Formula & Space group & System & Functional & Remark & Result & expt. \\
\hline
IrAgS₂ & R3m & - & HSE06 & - & theoretical minimum vertical gap between the valence and conduction bands 1.78 eV; bandgap calculated with spin–orbit coupling (SOC) 1.59 eV; D_calc 8.18 g cm⁻³; energy above the lowest-energy combination of other phases 68 meV atom⁻¹ & - \\
VTiO₃ & R3̄ & temperature: 600 & Boltzmann equation in the hybrid HSE06 & without scattering by spins & average lattice thermal conductivity at 600 K (HSE06) 6.5 W/(m K); LTC in the most thermally resistive direction at 600 K from the phonon Boltzmann equation at the HSE06 level 6.28 W/(m K); lattice thermal conductivity anisotropy ratio κ_max/κ_min at 600 K (BTE, HSE06) 1.10 & - \\
La₂SrO₄ & Fd3̄m & (100) surface & r2SCAN & may be polar & surface energy γ 1.1 J m⁻² & - \\
Zn₃Hg₃Cs₄Ge₂Se₁₂ & C2/c & - & r2SCAN & - & shear modulus of elasticity 12 GPa; E-modulus 31 GPa & - \\
SnAu₂Tm₂ & P4₂/mnm & - & r2SCAN & - & volume per atom 22 Å³ per atom & - \\
Ga2GeSi5As2 & R-3m & temperature: 300, bands: hse06, doping: 20 & r2SCAN's bands fitted to HSE06's (with spin-orbit coupling) & - & band gap (+) or band overlap (−) of the band structure used, in HSE06 with SOC 0.54 eV & - \\
platinum(II) iodide & R3̄ & - & strained cells' levels (r2SCAN, without spin-orbit coupling) & - & deformation potential constant E1 for electrons 0.5 eV & - \\
Al₃Ni₄Si₅ & P4̄3m & - & r2SCAN & - & theoretical VBM–CBM gap 0.0 eV & - \\
Au₂Cs & Pmma & - & r2SCAN & - & width of the photon-energy range with indefinite permittivity 1.14 eV; C*ab 30; L* 63; redness (a*) -6; CIE b* 29; smallest eigenvalue of the plasma frequency tensor 1.23 eV & - \\
NbLi₄O₄ & I4/m & - & r2SCAN & - & reflectance contrast between polarisations at 633 nm 82 points; average interband ε2 from 800 to 2500 nm 0.0; volume-normalized absorption cross-section of a small spherical particle in water, averaged over λ = 700–1350 nm 0.8 μm² per μm³; volume-normalized absorption cross-section of a small spherical particle in water, averaged over λ = 400–700 nm 33.3 μm² per μm³ & - \\
TaTi₂MgLiC₂O₃ & P3m1 & - & r2SCAN & - & E_f -2.1 eV per atom & - \\
Zr₁₂CrAlN₁₆ & P4/mmm & - & PBEsol & the magnetic order is undecided & net magnetic moment μ 0.0 μB per atom & - \\
SnLi₃Te & P4/nmm & - & PBEsol & - & D_calc 4.13 g cm⁻³; energy above the lowest-energy combination of other phases 54 meV atom⁻¹; electronic DOS g(EF) 0.15 per eV per atom & - \\
B1 silicon carbide & - & - & r2SCAN & - & volume per atom 8 Å³ per atom & SiC (R3m): volume = 10.33 Å³/atom (diffraction) \\
SnV6O12 & R-3 & - & r2SCAN & - & D_calc 5.39 g cm⁻³; energy above the lowest-energy combination of other phases 69 meV atom⁻¹; cohesive energy of the solid 5.92 eV per atom; electronic DOS g(EF) 0.34 per eV per atom & - \\
In₃Cd₅Ac₄ & P3m1 & - & r2SCAN+rVV10 & - & E_f -0.5 eV per atom & - \\
ScTe₂ & P3̄m1 & - & r2SCAN+rVV10 & - & D_calc 5.50 g cm⁻³; cohesive energy of the solid 4.12 eV per atom; electronic DOS g(EF) 0.599 per eV per atom & - \\
GaGe2Si4As & R3m & temperature: 300 & Boltzmann equation in PET-MAD, on a structure that the potential relaxed and DFT didn't & - & relative weight of the Wigner coherence term in κ_lat at 300 K (BTE with an ML interatomic potential) 0.29 %; relative weight of the four-phonon channel in the scattering of phonons that carry heat, from MLIP-based Boltzmann transport at 300 K 7.3 %; MFP below which phonons contribute 50% of κ_lat at 300 K (ML potential, BTE) 150.8 nm; κph(300 K) along a from Boltzmann transport with a machine-learned force field 56.03 W/(m K); κL along b at 300 K (BTE, MLIP) 56.03 W/(m K); lattice thermal conductivity κL in the c direction at 300 K from the phonon BTE with a machine learning interatomic potential 35.67 W/(m K) & - \\
barium tetraborate & Pnma & - & HSE06 & - & theoretical VBM–CBM gap 8.4 eV & - \\
nickel nitrate & Pa3̄ & - & r2SCAN+U & - & E_f -0.6 eV per atom & Ni(NO3)2 (phase not stated): formation enthalpy = -101.5 kcal/mol (298 K) \\
AlCdGe₃Si₃AsS & Cm & - & Boltzmann equation in r2SCAN & - & off-diagonal share of the lattice thermal conductivity at 300 K from r2SCAN Boltzmann transport 0.60 %; max/min LTC anisotropy at 300 K (DFT-r2SCAN + BTE) 2.07; lattice contribution to the thermal conductivity along the least conducting axis at 300 K, calculated by solving the BTE with the r²SCAN functional 9.25 W/(m K); mean relative phonon linewidth at 300 K (BTE, r2SCAN) 0.57 %; average lattice thermal conductivity at 300 K (r2SCAN) 13.5 W/(m K) & - \\
BiSiTe3 & R-3 & temperature: 600, bands: hse06, carriers: holes, doping: 19 & AMSET without the carriers' screening of phonons (r2SCAN's bands fitted to HSE06's, with spin-orbit coupling) & - & fraction of hole scattering due to polar phonons in the pure crystal at 600 K 94 %; polar optical phonon scattering rate of holes in the pure crystal at 600 K 120.4 per ps; hole conductivity σp from AMSET (10¹⁹ holes/cm³, 600 K) 41 S/cm; S (AMSET, p = 10¹⁹ cm⁻³, T = 600 K) 303 μV K⁻¹ & - \\
Pb₇Sb₂F₂₀ & P1̄ & - & r2SCAN+rVV10 & - & E_f -2.5 eV per atom & - \\
GeAsSe & Pnna & - & derived from AMSET without the carriers' screening of phonons (r2SCAN's bands fitted to HSE06's, with spin-orbit coupling), and from the phonons' Boltzmann equation (r2SCAN+rVV10) & - & figure of merit zT at 600 K and optimal electron doping, with κl scaled from its 300 K value 0.35 & - \\
CuLi₇Na₄P₄ & P4̄3m & - & r2SCAN+rVV10 & - & net magnetic moment μ 0.0 μB per atom & - \\
Ta₃B₈ & P6/mmm & - & r2SCAN & - & shear modulus of elasticity 238 GPa; E-modulus 554 GPa & - \\
calcite-type ScBO3 & R-3c & temperature: 300, grain: 20 & Boltzmann equation in PET-MAD, on a structure that the potential relaxed and DFT didn't & - & MLIP-BTE ⟨κ_lat⟩ at 300 K 16.42 W/(m K); phonon thermal conductivity in the direction of highest conductivity at 300 K from Boltzmann transport calculations with an ML potential 17.06 W/(m K); smallest eigenvalue of κ_lat (ML potential, phonon BTE, T = 300 K) 16.10 W/(m K); lattice thermal conductivity anisotropy ratio κ_max/κ_min at 300 K (BTE, machine-learned potential) 1.06; MLIP-BTE average κ_lat at 300 K with no isotope scattering 16.58 W/(m K); mean frequency-normalised phonon linewidth at 300 K from MLIP-based Boltzmann transport 1.25 % & thermal conductivity = 23 W/(m K) (along c, 300 K, absolute steady-state longitudinal heat flow) \\
SnRhSbO₆ & Pc & - & r2SCAN & - & r2SCAN electronic dielectric constant 6.01 & - \\
ScHO & P21/c & - & HSE06 & - & E_f -2.3 eV per atom & - \\
trifluorosulfonium tetrafluoroborate & P4̄ & (120) surface & r2SCAN+rVV10 & - & surface energy γ 0.1 J m⁻² & - \\
Sc₆SeS₄ & C2/m & - & r2SCAN & - & Ep,mid/Ep,max of the three principal plasma energies 0.91; integrated solar absorptance A_sol of an optically flat surface 38 %; daylight transmittance at a film thickness of 10 nm 49 %; Q_LSP (−ε′/ε″) at 633 nm 1.00; reflectance (633 nm) 66 %; reflectance contrast between polarisations at 633 nm 5 points & - \\
Nb₅Ta₂Hf & R3m & - & r2SCAN & - & theoretical VBM–CBM gap 0.0 eV & - \\